DFT results

Within r2SCAN, the (0001) RhPd3As8 surface (No. 148) (10.4 Å slab) is found to have a mean distance to the nearest neighbour of 2.463 Å.

A substitutional rhodium impurity at the silicon site in 2H-carborundum (No. 186) (1 out of 36) was studied in HLE17 (remark: doubtful), where its net spin moment of the cell equals 1 μB and its largest spin moment on one atom equals 0.422 μB.

ZrFe10Si2 (No. 12) was studied in SOGGA, where its density of states within about 0.4 eV of the Fermi level equals 0.980 states/eV per atom, its spin polarisation near the Fermi level equals -15.21 % and its largest spin moment on one atom equals 2.128 μB.

HfZrTiTe6 (No. 8) was studied in r2SCAN+D3(BJ), where its mean distance from Te to its 3 nearest neighbours equals 2.850 Å.

Ba3CaPd2O6 (C2) was studied in PBEsol, where its computed band gap equals 0.46 eV.

the (0 0 1) CaMgIn surface (No. 62) (13.1 Å slab) was studied in MACE-MPA-0 (machine-learned potential), where its surface energy equals 0.70 J/m².

Within PBEsol, a neutral platinum vacancy in PtPd5Ag4 (No. 123) (40-atom host supercell) is found to have a density of states within about 0.4 eV of the Fermi level of 0.774 states/eV per atom.

Within MS-PBEl, Sc10As3Se3 (No. 189) is found to have a density of states within about 0.4 eV of the Fermi level of 0.666 states/eV per atom.

Within rVV10, Bi substituting for Se (site 6 of 7) in W3MoSSe7 (Pm) (1 in 14) is found to have a substitution energy of 2.12 eV.

A substitutional indium impurity at the hafnium site in La2Hf3O9 (No. 197) (1 out of 6) was studied in r2SCAN (remark: doubtful), where its substitution energy equals 7.96 eV.

A substitutional chlorine impurity at the fluorine site (2-fold site) in a sheet of PtOF2 (1 out of 16) was studied in SevenNet-0 (machine-learned potential), where its substitution energy equals 1.36 eV.

Within r2SCAN, the (10-10) GdNiAl surface (No. 189) (5.9 Å slab) is found to have a surface energy of 1.48 J/m².

Mn3Sn2 (No. 166) was studied in PBEsol (remark: not the ground state), where its elastic constant C13 equals 54.86 GPa, its elastic constant C33 equals 216.9 GPa, its elastic constant C44 equals 47.32 GPa, its largest spin moment on one atom equals 1.365 μB, its Poisson's ratio (Hill average) equals 0.315 and its longitudinal speed of sound in a polycrystal equals 4.629 km/s. When Mn3Sn2 (Pnma) is measured, the ordered moment is 2.3 μB (powder, for Mn, neutron diffraction at low temperature).

Sr2Te5Se (Cmm2) was studied in r2SCAN, where its onset of strong absorption (10 per μm) equals 1.698 eV, its reflectance at 589 nm equals 42.50 %, its refractive index at 589 nm equals 4.304, its extinction coefficient at 589 nm equals 1.344, its refractive index at 193 nm equals 1.473 and its extinction coefficient at 193 nm equals 1.829.

A neutral magnesium-on-silicon antisite (site 2 of 3) in Mg3GeSi4N8 (No. 5) (pure-element reservoirs, 32-atom supercell) was studied in HSE06 (remark: doubtful: it includes the strain energy of another functional's geometry), where its formation energy equals 0.06 eV.

Sc3Fe2RuSi3 (No. 38) was studied in r2SCAN (remark: doubtful: it relaxed to a cell whose proportions differ from the given one's by over 8%), where its volume equals 15.6 Å³ per atom.